Simulation summary

MgSiO3 post-perovskite | rigid-ion Morse (force field) | average volume per atom 8.7 Å3/atom; vs lab value: MgSiO3 (Pbca): volume = 10.42 Å³/atom (diffraction)
tetragonal BeZnS2 (P-4m2, tetragonal), -3% biaxial strain in the (001) plane | DFT (r2SCAN) | strain energy per atom 13.52 meV per atom | average in-plane normal stress (+ tensile, − compressive) -4.276 GPa
trigonal KLiZnTe2 (P3m1, trigonal) | MVS | m_e* 0.22 m₀
tetragonal PrScSi (I4/mmm, tetragonal) | DFT-PBEsol | calculated bandgap 0.00 eV
rhombohedral Au2InSnSb2 (R3m, rhombohedral) | OFR2 (remark: doubtful: it relaxed to a cell whose proportions differ from the given one's by over 8%) | average DOS within approximately ±0.2 eV of the Fermi level 0.404 states/eV per atom
hexagonal ErAl2 (P6/mmm, hexagonal) | DFT (r2SCAN) | average volume per atom 20.2 Å3/atom
Mg2HgZn2O5 (R3m), at 3 GPa | optPBE-vdW | average volume per atom 13.0 Å3/atom
tetragonal Rb2PdF5 (P4/mmm, tetragonal), at 2.5 GPa | DFT (r2SCAN) | cell length a 5.795 Å | c-axis lattice parameter 4.185 Å | density 4.399 g/cm³ | avg. NN distance r_NN 2.207 Å | shortest Rb nearest-neighbour distance 2.898 Å | maximum first-shell bond length around rubidium 2.930 Å
rhombohedral RbNbO3 (R3m, rhombohedral), on the lattice of KNbO3 | hybrid DFT (HSE06) | calculated minimum direct band gap 4.160 eV
monoclinic Hg4Mg2SeTe5 (Cm, monoclinic) | DFT (r2SCAN) | density 6.438 g/cm³ | avg. NN distance r_NN 2.767 Å | cell length a 15.11 Å | cell parameter along the b axis 4.583 Å | c-axis lattice parameter 12.88 Å | ∠(a, c) of the conventional cell 115.0 degrees
monoclinic CsKAuP (P2_1/m, monoclinic), at 1 GPa | B3LYP | calculated minimum direct band gap 1.817 eV
tetragonal Ba2ScO3F (P4/nmm, tetragonal) | DFT-PBEsol | calculated minimum direct band gap 3.737 eV
ZrPd6Sb (P4/mmm) | PET-OMAD-S (machine-learned potential) | single-crystal elastic constant C44 79.64 GPa | ν_H 0.318 | longitudinal sound velocity v_l (polycrystalline) 4.711 km/s | S-wave velocity of the polycrystalline material 2.432 km/s | elastic-constant Debye temperature T_D 323.3 K
D022 WNi3 | MACE-MPA-0 (machine-learned potential) | average volume per atom 12.0 Å3/atom
monoclinic Hg2Pd3 (C2/m, monoclinic), on the lattice of Hg2Ag3 | MACE-MPA-0 (machine-learned potential) | frequency of the lowest Γ-point optical mode (negative values denote imaginary frequencies) 34.91 cm⁻¹
triclinic In2TiAlSb2P2 (P1, triclinic) | PET-OMat-S (machine-learned potential) | Voigt–Reuss–Hill shear modulus 16.66 GPa | Young's modulus (Voigt–Reuss–Hill average) 45.10 GPa | ν_H 0.354 | longitudinal sound velocity v_l (polycrystalline) 4.055 km/s | S-wave velocity of the polycrystalline material 1.929 km/s | elastic-constant Debye temperature T_D 212.0 K